Within DFT-PBE, NdNiGa4 [Cmcm] is found to have a heat of formation of -0.55 eV per atom.
hexagonal Ru$_{6}$GaSn [P$\bar{6}$m2] was studied in revPBE (remark: doubtful: it includes the strain energy of another functional's geometry), where its heat of formation equals 0.19 eV per atom.
trigonal PtMoSeTe$_{3}$ [P3m1] was studied in DFT-r2SCAN (remark: doubtful: it includes the strain energy of another functional's geometry), where its heat of formation equals -0.24 eV per atom.
trigonal TaW$_{2}$MoS$_{8}$ [P3m1] was studied in DFT-PBE (remark: doubtful: it includes the strain energy of another functional's geometry), where its heat of formation equals -0.86 eV per atom.
Zn3GeO4 [R3m] was studied in rev-vdW-DF2, where its heat of formation equals -1.40 eV per atom.
Within DFT-PBEsol, orthorhombic Ga$_{3}$P$_{2}$As [C222] is found to have a heat of formation of -0.35 eV per atom.
tetragonal Ba$_{2}$HfZrO$_{6}$ [P4/mmm] was studied in DFT-PBE, where its heat of formation equals -3.37 eV per atom.
Within DFT-PBE, orthorhombic YTaO$_{4}$ [Cmmm] (remark: doubtful: it includes the strain energy of another functional's geometry) is found to have a heat of formation of -3.13 eV per atom. Experimentally, YTaO4 (M' monoclinic, P2/c) has a formation enthalpy of -2067 kJ/mol, or -3.571 eV/atom (powder, 298 K, oxide melt solution calorimetry with literature oxide enthalpies).